Computed values

SevenNet-0 (machine-learned potential) predicts that rhombohedral Sc3C2 (R-3m) (constrained to the Sc3N2 lattice) (remark: without LO-TO splitting) has a top zone-centre optical mode of 665 1/cm.
PET-OMAD-S (machine-learned potential) gives tetragonal Cu2PdZn4 (I4/mmm) (remark: without LO-TO splitting) a top zone-centre optical mode of 263 1/cm.
MACE-MPA-0 (machine-learned potential) predicts that tetragonal La4SnSe3 (I4/mmm) (uniaxial [100] strain of +0.8%) (remark: without LO-TO splitting) has a top zone-centre optical mode of 158 1/cm.
LDA predicts that Ca3ZnN2O (P4/mmm) (remark: without LO-TO splitting) has a top zone-centre optical mode of 707 1/cm.
rigid-ion Morse (force field) gives orthorhombic SrZn2O3 (Immm) (remark: without LO-TO splitting) a top zone-centre optical mode of 644 1/cm.
r²SCAN predicts that hexagonal Hf2ScN (P63/mmc) (remark: without LO-TO splitting) has a top zone-centre optical mode of 477 1/cm.
HSE predicts that tetragonal Ba5Bi2OSe (P4/mmm) (constrained to the Ba5Bi2OTe lattice) (remark: without LO-TO splitting) has a top zone-centre optical mode of 190 1/cm.
GGA-PBEsol gives Li4NCl (R-3m) (+1% biaxial strain in the (0001) plane) (remark: without LO-TO splitting) a top zone-centre optical mode of 623 1/cm.
HSE06+D3 gives S (Cmcm) (remark: without LO-TO splitting) a top zone-centre optical mode of 771 1/cm. Experiment gives S (orthorhombic S8, Fddd) a highest zone-centre phonon of 470 cm⁻¹ (powder, Raman).
HSE12 predicts that Sc2PN (P4/mmm) (at 1.5 GPa) (remark: without LO-TO splitting) has a top zone-centre optical mode of 461 1/cm.
r²SCAN predicts that orthorhombic AgGaSSe (I212121) (remark: without LO-TO splitting) has a top zone-centre optical mode of 343 1/cm.
PET-OMat-S (machine-learned potential) predicts that L21 NbCo2Al (+3% [001]/[110] shear strain) (remark: without LO-TO splitting) has a top zone-centre optical mode of 319 1/cm.